Formula	Symmetry	System	Functional	Remark	Result	experiment
BiS₂ (bismuth sulfide)	No. 2	-	HSE06+D3(BJ)	-	computed E_gap 1.66 eV	BiS2 (monoclinic high-pressure phase, C2/m): band gap = 1.1 eV (powder, UV-Vis-NIR spectroscopy)
Sn₂PtS₃Te₃	No. 156	-	rVV10	-	elastic modulus C33 32.18 GPa; elastic modulus C44 10.50 GPa; Poisson's ratio (Voigt–Reuss–Hill average) 0.339	-
Sr₃CaCl₄Br₄	No. 8	-	DFT-r2SCAN	-	density ρ 3.332 g cm⁻³; average nearest-neighbor distance 2.914 Å; lattice parameter a 11.60 Å; cell length b 9.154 Å; unit-cell parameter c 8.006 Å; conventional unit cell angle β 116.3 degrees	-
ScInO3	Pmn21	-	DFT-r2SCAN	-	ε_∞ (isotropic average) 5.023; mean long-wavelength refractive index 2.241	-
V-Ag-Cu compound VAg₃Cu₂	No. 123	-	DFT (LDA)	not the ground state; doubtful	enthalpy of formation 0.20 eV per atom	-
LiTaNb₂O₈ (lithium tantalum niobium oxide)	No. 8	-	SevenNet-0 (machine-learned potential)	-	arithmetic mean of the Voigt and Reuss shear moduli 39.05 GPa; VRH-averaged elastic modulus E 103.8 GPa; highest phonon frequency at q = 0 for the cell used in the calculation 913.4 cm⁻¹; LiNb₃O₈–LiTa₃O₈ mixing energy (Cm endmembers as reference) 8.224 meV atom⁻¹; Poisson's ratio (Voigt–Reuss–Hill average) 0.329; longitudinal sound velocity v_l (polycrystalline) 5.535 km s⁻¹	-
In-Tl compound InTl₂	No. 139	-	DFT-PBEsol	-	enthalpy of formation 0.01 eV per atom	-
AlInO2	I4mm	-	SevenNet-l3i5 (machine-learned potential)	-	volume per atom 15.8 Å3/atom	-
Cu₃In₂ScO₆ (copper indium scandium oxide)	No. 12	-	DFT-PBEsol	doubtful	directional harmonic mean hole mass ⟨1/m_h*⟩⁻¹ 2.807 m0	-
Ca₃PbS₄ (calcium lead sulfide)	No. 123	under 6 GPa pressure	MS1	-	volume per atom 22.5 Å3/atom	-
Sr₄La₂AlInO₂	No. 139	-	DFT-PBEsol	-	B_0 53 GPa	-
Sc-Ag-Ga compound Sc₂AgGa₃	No. 156	-	DFT-PBEsol	-	B_0 91 GPa	-
Pd-Co-Ni compound Pd₂CoNi	No. 12	-	DFT-PBEsol	without LO-TO splitting	ω_max(Γ) 272 cm⁻¹	-
PbSnTe₂ (lead tin telluride)	No. 160	+2.4% [1-100] uniaxial strain, lateral dimensions fixed	DFT-r2SCAN	-	E(ε) − E(0) 3.161 meV atom⁻¹; applied uniaxial stress (σ > 0 for tension) 1.173 GPa	-
Rb₃K₃OSe₂	No. 42	-	r2SCAN+D3(BJ)-ATM	-	electron band mass 0.34 m0	-
KSnAs (potassium tin arsenide)	No. 156	-	DFT-HSE06	-	B_0 27 GPa	-